Calculated properties

| Formula | Space group | Case | experiment | Theory | Remark | Result |
|---|---|---|---|---|---|---|
| hexagonal Se<sub>2</sub>SnZn | No. 186 | 2D sheet, N = 3 layers | - | HSE06+D3(BJ) | doubtful | ionization energy 6.65 eV |
| tetragonal BaEu<sub>3</sub>O<sub>10</sub>Ti<sub>4</sub> | No. 139 | - | - | MACE-MPA-0 (machine-learned potential) | - | formation energy -3.00 eV/atom |
| C14 Laves phase CaCd<sub>2</sub> | - | - | - | hybrid DFT (HSE06) | - | density of states within about 0.4 eV of the Fermi level 0.404 states/eV per atom |
| (110)-oriented tetragonal GaIn<sub>2</sub>Te<sub>3</sub> surface | No. 139 | 6.1 Å thick layer | - | DFT (PBEsol) | - | calculated band gap 0.00 eV |
| rhombohedral F<sub>3</sub>Ir | No. 167 | - | volume 12.13 Å³/atom (diffraction) | hybrid DFT (HSE06) | - | volume 12.4 Å³/atom |
| rhombohedral Se<sub>4</sub>Sn<sub>3</sub> | No. 166 | - | - | hybrid DFT (HSE06) | - | density of states within about 0.4 eV of the Fermi level 0.373 states/eV per atom |
| monoclinic As<sub>2</sub>In<sub>3</sub>P | No. 6 | Fe at the In position (Fe<sub>In</sub>) (site 3 of 6), 16.7% Fe-doped | - | DFT (PBEsol) | doubtful: the moment doesn't fit the electron count, so bands are partly filled on this k-mesh | net spin moment of the cell 3.576 μB; largest spin moment on one atom 2.766 μB |
| tetragonal Mg<sub>2</sub>Rh<sub>2</sub>Si | No. 127 | - | - | DFT (r2SCAN) | - | density of states within about 0.4 eV of the Fermi level 0.378 states/eV per atom |